Formula & Space group & Theory & Volume [Å³ per atom] & expt. \\
\hline
monoclinic Na$_4$O(O$_2$) & C2/m, #12 & r2SCAN+rVV10 & 13 & - \\
rhombohedral BaHf$_4$S$_8$ & R$\bar{3}$m, #166 & r2SCAN meta-GGA & 27 & - \\
orthorhombic NbOsB$_3$ & Cmcm, #63 & r2SCAN meta-GGA & 10 & - \\
orthorhombic silver tetrachloroaluminate (AgAlCl$_4$) & Pmn2$_1$, #31 & r2SCAN meta-GGA & 26 & - \\
LaCrO3 & Pnma & r2SCAN meta-GGA & 12 & volume = 11.68 Å³/atom (11 K, diffraction) \\
hexagonal ordered Ba$_{0.5}$Sr$_{0.5}$As & P6$_3$/mmc, #194 & r2SCAN+rVV10 & 33 & - \\
monoclinic Ag$_2$GaSe$_2$I & Cc, #9 & r2SCAN+rVV10 & 28 & - \\
hexagonal Pb$_2$NbMoS$_4$ & P$\bar{6}$m2, #187 & vdW-DF3-opt2 & 22 & - \\
triclinic sodium pyrosulfate (Na$_2$S$_2$O$_7$) & P$\bar{1}$, #2 & r2SCAN meta-GGA & 13 & volume = 12.47 Å³/atom (diffraction) \\
buckhornite (Pb$_2$BiAuTe$_2$S$_3$) & - & r2SCAN+rVV10 & 26 & volume = 26.33 Å³/atom (293 K, diffraction) \\
LiZn2BO4 & Pc & r2SCAN meta-GGA & 9 & - \\
orthorhombic NaSiPS & I2$_1$2$_1$2$_1$, #24 & r2SCAN meta-GGA & 21 & - \\
tetragonal Ta$_2$NiH & I4/mcm, #140 & r2SCAN meta-GGA & 12 & - \\
Li2SnBi & P4/mmm & DFT (PBEsol) & 22 & - \\
triclinic CuZnSn$_3$P$_5$ & P1, #1 & r2SCAN+rVV10 & 22 & - \\
orthorhombic La$_4$Pt$_3$Si & Pmn2$_1$, #31 & r2SCAN meta-GGA & 26 & - \\